Simulation summary

When monoclinic Fe1 Mo3 N4 in P2/m, monoclinic is calculated with MACE-MPA-0 (machine-learned potential), the shear modulus (Hill average) is 154.7 GPa and the Young's modulus (Hill average) is 404.2 GPa.
We ran rigid-ion Morse (force field) on tetragonal Ba1 O9 Sr2 Zr3 in P4/mmm, tetragonal and found that its shear modulus (Hill average) is 101.4 GPa, its Young's modulus (Hill average) is 256.4 GPa, its elastic constant C11 is 391.4 GPa, its elastic constant C12 is 76.46 GPa, its elastic constant C13 is 75.49 GPa and its elastic constant C33 is 391.9 GPa.
We ran MACE-MPA-0 (machine-learned potential) on trigonal Al2 O6 Sc1 Y1 in P-3m1, trigonal and found that its shear modulus (Hill average) is 85.93 GPa, its Young's modulus (Hill average) is 221.3 GPa, its elastic constant C11 is 252.6 GPa, its elastic constant C12 is 121.0 GPa, its elastic constant C13 is 138.4 GPa and its elastic constant C33 is 263.7 GPa.
When cubic Mn1 Zn3 in Pm-3m, cubic is calculated with MACE-MPA-0 (machine-learned potential) (remark: not the ground state), the shear modulus (Hill average) is 45.53 GPa, the Young's modulus (Hill average) is 116.8 GPa, the elastic constant C11 is 123.7 GPa, the elastic constant C12 is 72.60 GPa, the elastic constant C44 is 66.98 GPa and the Poisson's ratio (Hill average) is 0.283.
When monoclinic O3 Si1 Zn1 in Cm, monoclinic is calculated with SevenNet-l3i5+D3(BJ) (machine-learned potential), the shear modulus (Hill average) is 48.45 GPa, the Young's modulus (Hill average) is 128.3 GPa, the Poisson's ratio (Hill average) is 0.324, the longitudinal speed of sound in a polycrystal is 6.293 km/s, the transverse speed of sound in a polycrystal is 3.213 km/s and the elastic Debye temperature is 497.3 K.
When Cu3Au-type Ni3Pt is calculated with EAM (force field), the shear modulus (Hill average) is 70.13 GPa, the Young's modulus (Hill average) is 189.4 GPa, the elastic constant C11 is 263.0 GPa, the elastic constant C12 is 185.1 GPa and the elastic constant C44 is 103.9 GPa.
When GeTe (R3m) is measured, the shear modulus is 20 GPa (resonant ultrasound spectroscopy at room temperature) and the Young's modulus is 58.5 GPa (rhombohedral, ceramic, 300 K, derived from ultrasonic sound velocities). We ran LDA on alpha-GeTe in R3m and found that its shear modulus (Hill average) is 34.95 GPa, its Young's modulus (Hill average) is 84.50 GPa, its elastic constant C11 is 113.3 GPa, its elastic constant C12 is 20.70 GPa and its elastic constant C13 is 29.08 GPa.
When rhombohedral Mg1 Pb1 Se1 Te1 in R3m, rhombohedral is calculated with MACE-MPA-0 (machine-learned potential), the shear modulus (Hill average) is 21.26 GPa, the Young's modulus (Hill average) is 54.60 GPa, the elastic constant C11 is 69.12 GPa, the elastic constant C12 is 29.22 GPa, the elastic constant C13 is 29.98 GPa and the elastic constant C33 is 62.96 GPa.